{"formula": "hexagonal LaIr3GeSi", "sg": "P6/mmm", "xc": "RPBE", "electronic DOS in a window of about ±0.4 eV centered on the Fermi energy [states/eV per atom]": 0.286}
{"formula": "monoclinic molybdenum carbide Mo6C5", "sg": "C2/m", "xc": "LDA", "electronic DOS in a window of about ±0.4 eV centered on the Fermi energy [states/eV per atom]": 0.455}
{"formula": "HfMn6Sn6", "sg": "P6/mmm", "case": "+0.75% biaxial strain in the (0001) plane", "measured": "unstrained HfMn6Sn6 (P6/mmm): ordered moment 2.18 μB (for Mn, at 2 K, by neutron diffraction)", "xc": "WC", "electronic DOS in a window of about ±0.4 eV centered on the Fermi energy [states/eV per atom]": 0.577, "spin polarization ratio near the Fermi energy [%]": -2.76, "largest local magnetic moment (spin contribution) [μ_B]": 2.374}
{"formula": "monoclinic ordered NbAs0.5P0.5", "sg": "Cm", "case": "ε_[100] = -1.6%, uniaxial", "xc": "PBE", "electronic DOS in a window of about ±0.4 eV centered on the Fermi energy [states/eV per atom]": 0.276, "energy difference ΔE with respect to the unstrained lattice [meV per atom]": 2.621, "uniaxial tensile stress (negative in compression) [GPa]": -3.044}
{"formula": "orthorhombic Na9Ga4 intermetallic", "sg": "Cmcm", "case": "biaxial ε∥ = -4.5%, (001) plane", "xc": "PBEsol", "electronic DOS in a window of about ±0.4 eV centered on the Fermi energy [states/eV per atom]": 0.461, "mean biaxial stress (tension positive) [GPa]": -2.291}
{"formula": "InBi", "sg": "P4/nmm", "xc": "PBE+D3", "electronic DOS in a window of about ±0.4 eV centered on the Fermi energy [states/eV per atom]": 0.307}
{"formula": "trigonal Ti8Mo4CN3", "sg": "P-3m1", "case": "P = 8 GPa", "xc": "r2SCAN", "electronic DOS in a window of about ±0.4 eV centered on the Fermi energy [states/eV per atom]": 0.798}
{"formula": "HfTa3O8", "sg": "R-3", "case": "at 1.5 GPa", "xc": "r2SCAN", "electronic DOS in a window of about ±0.4 eV centered on the Fermi energy [states/eV per atom]": 0.622}